Calculated properties

VASP (r²SCAN) gives InP with 1×10¹⁵ cm⁻³ Cd at +0.33% strain (remark: the next with an even envelope) a splitting to the next level of 15.2 meV.
the study of a defect (r²SCAN, against HSE06's band edges) gives the point defect H_i in cubic K2Sn2O3 (space group I213) a defect's formation energy in mid-gap, under the growth that favours it of 1.55 eV.
r²SCAN gives tetragonal MoO(PO4) (space group P4/n) a volume of 11.8 Å³ per atom. In experiments on MoO(PO4) (Cc), the volume is 12.23 Å³/atom (300 K, diffraction).
r²SCAN gives alpha-strontium pyrophosphate a hole self-trapping energy of 0.88 eV and a depth of the self-trapped hole's level of 2.37 eV.
r²SCAN predicts that tetragonal CsCuSnF6 (space group I-4m2) has a formation energy of -2.46 eV per atom.
VASP (r²SCAN) with the Fermi model predicts that a sample of Si with an initial P concentration of 4.6×10²⁰ cm⁻³ in the top 40 nm and a background In concentration of 1×10¹⁸ cm⁻³, held at 1125 °C for 0.0013 seconds has a sheet resistance of 147 Ω/sq and an active dopant at the surface of 23.0 10¹⁹ cm⁻³.
the learned potential PET-MAD (on structures that it relaxed and DFT didn't) gives rhombohedral Na4BaO3 (space group R-3m) (ion: Na, by: vacancy) a migration barrier for Na by vacancies, by a learned potential of 0.21 eV and a migration barrier for Na by vacancies in all three directions, by a learned potential of 3.50 eV.
r²SCAN+rVV10 predicts that orthorhombic PbCu2SiS4 (space group Pmn21) has a density-of-states mass of the electrons of 2.03 mₑ, an electron mass in the lightest direction of 0.35 mₑ, an electron mass in the heaviest direction of 2.48 mₑ, an electrons' distance to the next band at their edge of 0.09 eV, a density-of-states mass of the holes of 2.53 mₑ and a hole mass in the lightest direction of 0.83 mₑ.
GGA-PBEsol predicts that a 0.92 µm layer of doped (1 × 10¹⁵/cm³) Ga3InAsP3 has an energy above the binaries of 41.4 meV per atom.
band alignment in G0W0 (on r²SCAN's bands) predicts that rhombohedral Be2PoTe (11-20) (space group R3m) has an ionisation energy by G0W0 of 5.88 eV and an electron affinity by G0W0 at the most stable face of 3.16 eV.
r²SCAN+rVV10 (on a learned potential's structures, which DFT didn't relax again where its forces were small, with any size correction from that potential's own relaxations) predicts that cubic Ag4IBr3 (space group Pm-3m) (ion: Ag, by: vacancy, directions: 3) has a migration barrier for Ag by vacancies in all three directions of 0.20 eV.
HSE predicts that trigonal Sc4O4SeS (space group P-3m1) has a calculated band gap of 2.11 eV.
Our DFT code and PySCF (periodic CASCI) gives Cr3+-activated Rb2NaAlF6 a ²E level of 1.953 eV, a ⁴T2 absorption of 1.858 eV and an emission energy of 1.462 eV.
r²SCAN gives cubic Ba2RhTaO6 (space group Fm-3m) a magnetic moment of 0.00 μB per atom.
r²SCAN predicts that trigonal YbGaGeH (space group P3m1) has a volume of 16.6 Å³ per atom.
Our DFT code (PBEsol) gives HfO2: monoclinic HfO2 with 1 F, 1 La and 1 O added, and 1 Hf removed, in charge state −2, structure fdbc9c an energy from the start of 0.72 eV.
GGA-PBE predicts that CsCl-type ScRu (211) has a surface energy of 1.98 J/m².
VASP (r²SCAN) gives GaP with 5×10¹⁶ cm⁻³ Mg at +0.28% strain a binding energy of 48.0 meV, a rms radius of 2.41 nm and a freeze-out temperature of 146 K.
r²SCAN+rVV10 gives tetragonal BaIrAl (001) (space group P4/nmm) a surface energy of 0.26 J/m².
r²SCAN predicts that double perovskite cesium sodium bismuth chloride has an electronic permittivity by r2SCAN of 2.97.
HSE (33% exact exchange) defect energies in mass action gives ZnTe:Li (N_Li = 10^16 cm⁻³, T_growth = 570 °C, anion share = 1) (remark: an upper limit) a log10 of the compensating charge per cm³ of 12.
Quantum ESPRESSO (PBE, equivalent core) predicts that HO–Si(NH)–S–Si–OH dimers at +0.5% strain has a N 1s shift of -1.30 eV and a Si 2p shift of the right atom of 1.41 eV.
GGA-PBE predicts that trigonal LaZr2Mo6 (space group P-3m1) has a density of 8.62 g/cm³, a cohesive energy of 6.02 eV/atom and a states at Fermi level of 0.78 per eV per atom.
r²SCAN gives tetragonal Ra2BaTiO5 (110) (space group P4mm) (another cut) (remark: may be polar) a surface energy of 1.43 J/m².
Our DFT code (r²SCAN) predicts that the La/3-layer AlP/Si(110) heterostructure has an electron barrier of 0.666 eV.
PET-MAD, on structures that it relaxed and DFT didn't predicts that antiperovskite Fe3SnC (100) (space group Pm-3m) (remark: on the Fe2C side of (100), with the saddle 0.43 eV below the gas) has a barrier to splitting gaseous H2 by a learned potential, which relaxed the structures of 0.00 eV.
r²SCAN+rVV10 predicts that gamma-zirconium monohydride (101) has a surface energy of 1.83 J/m².
HSE06+D3 gives chalcopyrite zinc tin arsenide a magnetic moment of 0.00 μB per atom.
GGA-PBE predicts that the (001) surface of CsOs2P2 (space group I4/mmm) has a surface energy of 0.27 J/m².
VASP (PBEsol) predicts that nitrogen-doped Cu2O with a dopant concentration of 10^18 cm⁻³, annealed at 400 °C after growth at 1100 °C, an anion share of 0.2 and a hydrogen partial pressure of 10^−2 bar (remark: hydrogen from H2 or its compound with the anion, whichever gives it the lower chemical potential) has a log10 of the holes per cm³ of 20.68, an acceptor level of 0.145 eV and a supersaturation of 0.224 eV.
r²SCAN predicts that orthorhombic CaLaRh2Ge2 (space group Pmma) has a formation energy of -0.87 eV per atom.
r²SCAN+rVV10 predicts that cubic Yb3Cu2Te4 (space group F-43m) has a volume of 26.8 Å³ per atom.